Simulation summary

Compound & Space group & System & Method & Remark & Result & expt. \\
\hline
rhombohedral Sr$_{2}$PtPd$_{3}$ & #166 & (10-10) biaxial strain, ε = -1.6% & r²SCAN & - & unit cell dimension c 13.33 Å; calculated density 9.646 g cm⁻³; average nearest-neighbor distance ⟨d$_{NN}$⟩ 2.884 Å; shortest Sr–neighbor distance in the first coordination shell 3.177 Å; distance from Sr to its farthest first-shell neighbor 3.405 Å; ε$_{⊥}$ (normal to the (10-10) plane) 1.622 % & - \\
tetragonal Co$_{2}$NbSi$_{2}$ & #139 & (100) biaxial strain, ε = +2.4% & r²SCAN & - & unit cell dimension c 9.936 Å; calculated density 6.859 g cm⁻³; average nearest-neighbor distance ⟨d$_{NN}$⟩ 2.331 Å; shortest Si–neighbor distance in the first coordination shell 2.210 Å; distance from Si to its farthest first-shell neighbor 2.367 Å; ε$_{⊥}$ (normal to the (100) plane) -1.934 % & - \\
trigonal RbNaCdF$_{6}$ & #149 & - & r²SCAN & doubtful: two programs disagree under PBEsol & unit cell dimension c 5.872 Å; mean distance d$_{avg}$ of the 6 nearest atoms from the Cd site 2.053 Å & - \\
trigonal LiRhTe$_{2}$ & #164 & - & r²SCAN & doubtful & unit cell dimension c 6.061 Å & - \\
Ta2GaC MAX phase & P63/mmc & +2.4% uniaxial strain along [1-100] & r²SCAN & - & unit cell dimension c 13.41 Å; calculated density 12.88 g cm⁻³; average nearest-neighbor distance ⟨d$_{NN}$⟩ 2.332 Å; shortest Ta–neighbor distance in the first coordination shell 2.176 Å; distance from Ta to its farthest first-shell neighbor 2.199 Å; average transverse strain -0.663 % & unstrained Ta2GaC (P63/mmc): c = 13.57 Å (X-ray diffraction), density = 13.05 g/cm³ (theoretical density from lattice parameters) \\
tetragonal HfTiCu & #107 & uniaxially strained by -1.5% along [100] & r²SCAN & - & unit cell dimension c 10.90 Å; calculated density 9.577 g cm⁻³; average nearest-neighbor distance ⟨d$_{NN}$⟩ 2.722 Å; shortest Ti–neighbor distance in the first coordination shell 2.652 Å; distance from Ti to its farthest first-shell neighbor 3.447 Å; average transverse strain 0.480 % & - \\
rhombohedral LiCa$_{2}$AgBr$_{6}$ & #146 & uniaxially strained by +1.5% along [1-100] & HSE & - & unit cell dimension c 19.60 Å; calculated density 3.799 g cm⁻³; average nearest-neighbor distance ⟨d$_{NN}$⟩ 2.789 Å; shortest Br–neighbor distance in the first coordination shell 2.696 Å; distance from Br to its farthest first-shell neighbor 3.087 Å; average transverse strain -0.538 % & - \\
Sc$_4$HgAs$_4$Se & R3m & +3% axial strain in the [11-20] direction & HSE & - & unit cell dimension c 52.06 Å; calculated density 4.400 g cm⁻³; average nearest-neighbor distance ⟨d$_{NN}$⟩ 2.613 Å; shortest Se–neighbor distance in the first coordination shell 2.571 Å; distance from Se to its farthest first-shell neighbor 2.766 Å; average transverse strain -1.345 % & - \\
hexagonal TiS & #194 & (10-10) biaxial strain, ε = -0.8% & r²SCAN & - & unit cell dimension c 6.364 Å; calculated density 4.510 g cm⁻³; average nearest-neighbor distance ⟨d$_{NN}$⟩ 2.465 Å; shortest S–neighbor distance in the first coordination shell 2.465 Å; distance from S to its farthest first-shell neighbor 2.474 Å; ε$_{⊥}$ (normal to the (10-10) plane) 0.851 % & unstrained TiS (NiAs type, P63/mmc): a = 3.299, c = 6.38 Å (298 K); unstrained TiS (P63/mmc): density = 4.46 g/cm³ \\
tetragonal KAlSiO$_{4}$ & #82 & (110) biaxial strain, ε = +3.6% & r²SCAN & - & unit cell dimension c 7.867 Å; calculated density 2.334 g cm⁻³; average nearest-neighbor distance ⟨d$_{NN}$⟩ 1.816 Å; shortest O–neighbor distance in the first coordination shell 1.623 Å; distance from O to its farthest first-shell neighbor 1.754 Å; ε$_{⊥}$ (normal to the (110) plane) -2.537 % & unstrained KAlSiO4 (kaliophilite (synthetic)): density = 2.641 g/cm³ (298 K) \\
tetragonal Co$_{2}$HfSi$_{2}$ & #139 & (100) biaxial strain, ε = +1.5% & r²SCAN & - & unit cell dimension c 9.698 Å; calculated density 8.798 g cm⁻³; average nearest-neighbor distance ⟨d$_{NN}$⟩ 2.353 Å; shortest Si–neighbor distance in the first coordination shell 2.223 Å; distance from Si to its farthest first-shell neighbor 2.359 Å; ε$_{⊥}$ (normal to the (100) plane) -1.155 % & - \\
MgMnC2O6 & R-3 & -0.5% biaxial strain in the (10-10) plane & HSE & - & unit cell dimension c 15.33 Å; calculated density 3.383 g cm⁻³; average nearest-neighbor distance ⟨d$_{NN}$⟩ 1.452 Å; shortest Mn–neighbor distance in the first coordination shell 2.201 Å; distance from Mn to its farthest first-shell neighbor 2.211 Å; ε$_{⊥}$ (normal to the (10-10) plane) 0.342 % & - \\
beta-oxalic acid (C$_{2}$H$_{2}$O$_{4}$) & - & - & r²SCAN+D3(BJ) & doubtful & unit cell dimension c 5.346 Å; shortest O–neighbor distance in the first coordination shell 1.011 Å & a = 5.327, b = 6.013, c = 5.446 Å (single crystal, 298 K, single-crystal X-ray diffraction, on the paper's own axes) \\
DyIrSi3 & I4mm & +2% uniaxial strain along [100] & GGA-PBEsol & - & unit cell dimension c 9.736 Å; calculated density 8.609 g cm⁻³; average nearest-neighbor distance ⟨d$_{NN}$⟩ 2.481 Å; shortest Ir–neighbor distance in the first coordination shell 2.318 Å; distance from Ir to its farthest first-shell neighbor 2.367 Å; average transverse strain -0.506 % & - \\
MgInAlTe4 & I-4 & +1% uniaxial strain along [100] & r²SCAN & - & unit cell dimension c 12.30 Å; calculated density 4.663 g cm⁻³; average nearest-neighbor distance ⟨d$_{NN}$⟩ 2.689 Å; shortest Te–neighbor distance in the first coordination shell 2.637 Å; distance from Te to its farthest first-shell neighbor 2.820 Å; average transverse strain -0.330 % & - \\
tetragonal CaSr$_{3}$S$_{4}$ & #123 & (100) biaxial strain, ε = +1.5% & r²SCAN & - & unit cell dimension c 12.09 Å; calculated density 3.303 g cm⁻³; average nearest-neighbor distance ⟨d$_{NN}$⟩ 2.966 Å; shortest Sr–neighbor distance in the first coordination shell 2.972 Å; distance from Sr to its farthest first-shell neighbor 3.106 Å; ε$_{⊥}$ (normal to the (100) plane) -0.900 % & - \\
rhombohedral CsOsF$_{6}$ & #148 & uniaxially strained by +1.5% along [1-100] & HSE & - & unit cell dimension c 8.253 Å; calculated density 4.565 g cm⁻³; average nearest-neighbor distance ⟨d$_{NN}$⟩ 2.044 Å & unstrained CsOsF6 (R-3): c = 8.12 Å (powder XRD) \\
rhombohedral CaMnSi$_{2}$O$_{6}$ & #148 & uniaxially strained by -2% along [11-20] & HSE & - & unit cell dimension c 16.11 Å; calculated density 3.225 g cm⁻³; average nearest-neighbor distance ⟨d$_{NN}$⟩ 1.708 Å; shortest Ca–neighbor distance in the first coordination shell 2.343 Å; distance from Ca to its farthest first-shell neighbor 2.369 Å; average transverse strain 0.745 % & unstrained CaMnSi2O6 (johannsenite, C2/c): density = 3.6 g/cm³ \\
monoclinic CsRbOsO$_{2}$F$_{4}$ & #8 & (001) biaxial strain, ε = +3% & r²SCAN & doubtful: two programs disagree under PBEsol & unit cell dimension c 4.767 Å; shortest Cs–neighbor distance in the first coordination shell 3.071 Å; distance from Cs to its farthest first-shell neighbor 3.353 Å & - \\
CsTlSnF6 & P312 & - & r²SCAN & doubtful: two programs disagree under PBEsol & unit cell dimension c 5.613 Å & - \\
tetragonal RuPdSi & #129 & - & r²SCAN & doubtful: two programs disagree under PBEsol & unit cell dimension c 5.795 Å & - \\
tetragonal Mg$_{2}$SnSiN$_{4}$ & #121 & uniaxially strained by -4.5% along [100] & r²SCAN & - & unit cell dimension c 9.595 Å; calculated density 4.371 g cm⁻³; average nearest-neighbor distance ⟨d$_{NN}$⟩ 1.876 Å; shortest Sn–neighbor distance in the first coordination shell 2.079 Å; distance from Sn to its farthest first-shell neighbor 2.079 Å; average transverse strain 1.813 % & - \\
hexagonal SnFe$_{3}$Ge$_{2}$ & #191 & uniaxially strained by -0.5% along [11-20] & r²SCAN & - & unit cell dimension c 4.049 Å; calculated density 7.609 g cm⁻³; average nearest-neighbor distance ⟨d$_{NN}$⟩ 2.528 Å; shortest Fe–neighbor distance in the first coordination shell 2.517 Å; distance from Fe to its farthest first-shell neighbor 2.595 Å; average transverse strain 0.104 % & - \\
tetragonal Rb$_{2}$MgGeTe$_{4}$ & #121 & (100) biaxial strain, ε = +0.8% & r²SCAN & - & unit cell dimension c 7.296 Å; calculated density 4.451 g cm⁻³; average nearest-neighbor distance ⟨d$_{NN}$⟩ 2.905 Å; shortest Mg–neighbor distance in the first coordination shell 2.847 Å; distance from Mg to its farthest first-shell neighbor 2.847 Å; ε$_{⊥}$ (normal to the (100) plane) -0.468 % & - \\
rutile-type IrO$_{2}$ & - & uniaxially strained by +2% along [100] & r²SCAN & - & unit cell dimension c 3.158 Å; calculated density 11.67 g cm⁻³; average nearest-neighbor distance ⟨d$_{NN}$⟩ 1.962 Å; shortest O–neighbor distance in the first coordination shell 1.962 Å; distance from O to its farthest first-shell neighbor 1.994 Å; average transverse strain -0.864 % & unstrained IrO2 (P42/mnm): density = 11.7 g/cm³; unstrained IrO2 (rutile, P42/mnm): a = 4.49, c = 3.14 Å \\
rhombohedral ZnMoF$_{6}$ & #148 & - & r²SCAN & - & unit cell dimension c 14.08 Å; calculated density 4.352 g cm⁻³; average nearest-neighbor distance ⟨d$_{NN}$⟩ 1.969 Å & - \\
rhombohedral Rb$_{4}$SeTe & #166 & (11-20) biaxial strain, ε = -1.2% & r²SCAN & - & unit cell dimension c 28.41 Å; calculated density 3.222 g cm⁻³; average nearest-neighbor distance ⟨d$_{NN}$⟩ 3.495 Å; shortest Se–neighbor distance in the first coordination shell 3.440 Å; distance from Se to its farthest first-shell neighbor 3.564 Å; ε$_{⊥}$ (normal to the (11-20) plane) 1.159 % & - \\
rhombohedral RbCO$_{3}$ & #167 & (11-20) biaxial strain, ε = -1.2% & r²SCAN & - & unit cell dimension c 20.85 Å; calculated density 2.426 g cm⁻³; average nearest-neighbor distance ⟨d$_{NN}$⟩ 1.589 Å; shortest Rb–neighbor distance in the first coordination shell 2.876 Å; distance from Rb to its farthest first-shell neighbor 2.906 Å; ε$_{⊥}$ (normal to the (11-20) plane) 1.171 % & - \\
rhombohedral BaSrLaRuO$_{6}$ & #146 & uniaxially strained by -1.5% along [11-20] & HSE & not the ground state & unit cell dimension c 14.47 Å; calculated density 6.176 g cm⁻³; average nearest-neighbor distance ⟨d$_{NN}$⟩ 2.124 Å; shortest Ru–neighbor distance in the first coordination shell 1.942 Å; distance from Ru to its farthest first-shell neighbor 1.960 Å; average transverse strain 0.658 % & - \\
tetragonal Al$_{2}$TeSe$_{4}$ & #87 & uniaxially strained by -3% along [110] & r²SCAN & - & unit cell dimension c 6.400 Å; calculated density 4.487 g cm⁻³; average nearest-neighbor distance ⟨d$_{NN}$⟩ 2.473 Å; shortest Te–neighbor distance in the first coordination shell 2.832 Å; distance from Te to its farthest first-shell neighbor 2.837 Å; average transverse strain 0.343 % & - \\
wurtzite CdSe & #186 & (10-10) biaxial strain, ε = +1% & r²SCAN & - & unit cell dimension c 7.155 Å; calculated density 5.445 g cm⁻³; average nearest-neighbor distance ⟨d$_{NN}$⟩ 2.661 Å; shortest Cd–neighbor distance in the first coordination shell 2.661 Å; distance from Cd to its farthest first-shell neighbor 2.673 Å; ε$_{⊥}$ (normal to the (10-10) plane) -1.125 % & unstrained CdSe (P63mc): a = 4.298, c = 7.015 Å, density = 5.74 g/cm³ (300 K) \\
HfZrGe2O8 & I-4m2 & -1.5% biaxial strain in the (100) plane & r²SCAN & - & unit cell dimension c 6.173 Å; calculated density 6.563 g cm⁻³; average nearest-neighbor distance ⟨d$_{NN}$⟩ 1.790 Å; shortest Zr–neighbor distance in the first coordination shell 2.092 Å; distance from Zr to its farthest first-shell neighbor 2.297 Å; ε$_{⊥}$ (normal to the (100) plane) 0.921 % & - \\